Benchmark for pyrite RuS2

Direct gap
- measured: 1.85 eV (smallest direct gap)
- calculated, HSE06+D3: 2.37 eV
- calculated, QSGW with the vertex: 2.14 eV

Volume
- measured: 14.72 Å³/atom (diffraction)
- calculated, HSE06+D3: 14.19 Å³/atom

Density
- measured: 6.14 g/cm³ (C2 type)
- calculated, HSE06+D3: 6.44 g/cm³